hexagonal InNi₂ by r2SCAN → cell volume per atom 14 Å^3/atom; vs observed: volume 12.97 Å³/atom (diffraction)
TiNiAl₆ intermetallic (space group C2/m), at 2.5 GPa by MACE-MPA-0 (machine-learned potential) (remark: doubtful: it relaxed to a cell whose proportions differ from the given one's by over 8%) → cell volume per atom 15 Å^3/atom
Gd₂AgZn intermetallic (space group P4/mmm), biaxially strained by +2% in the (001) plane by PBEsol → cell volume per atom 23 Å^3/atom
BeCdZnSe₃ (beryllium cadmium zinc selenide) (space group Imm2), -1.2% uniaxial deformation along [010] by HSE06 → cell volume per atom 23 Å^3/atom
NpP2 (space group P4/nmm) by LDA → cell volume per atom 17 Å^3/atom
MgTa₂B₆ (magnesium tantalum boride) (space group P6/mmm) by GAM → cell volume per atom 9 Å^3/atom
Cu₂GeSb₂Sr (space group P3̄m1) by MS-PBEl → cell volume per atom 23 Å^3/atom
C₄Cl₄S₃ (space group P1̄) by rVV10 → cell volume per atom 20 Å^3/atom; vs observed: volume 21.18 Å³/atom (180 K, diffraction)
MgAuB₄ (magnesium gold boride) (space group P6/mmm) by PBEsol → cell volume per atom 10 Å^3/atom
Mn6WFe (space group Amm2) by PET-OMat-S (machine-learned potential) → cell volume per atom 12 Å^3/atom
diyttrium carbide electride (space group R3̄m), biaxially strained by +1.5% in the (101̄0) plane by SevenNet-l3i5 (machine-learned potential) → cell volume per atom 24 Å^3/atom; vs observed: unstrained Y2C (R-3m): volume 22.71 Å³/atom (diffraction)
Ta2Nb4As3Bi3 (space group Cm), +3% biaxial strain in the (100) plane by PET-OMat-S (machine-learned potential) → cell volume per atom 21 Å^3/atom
Ba2RuPbS6 (space group P4/mmm), at 2 GPa by MACE-MPA-0 (machine-learned potential) → cell volume per atom 25 Å^3/atom
Nb₂WMoO₈ (niobium tungsten molybdenum oxide) (space group Cmmm) by SevenNet-0 (machine-learned potential) (remark: doubtful: it relaxed to a cell whose proportions differ from the given one's by over 8%) → cell volume per atom 12 Å^3/atom
Ca3Cu3Ga6Sn2Si (space group C2), at 9 GPa by PET-OMat-S (machine-learned potential) → cell volume per atom 18 Å^3/atom
Ta₂MoO₈ (tantalum molybdenum oxide) (space group Cmm2), biaxially strained by +1.6% in the (100) plane by PBEsol → cell volume per atom 14 Å^3/atom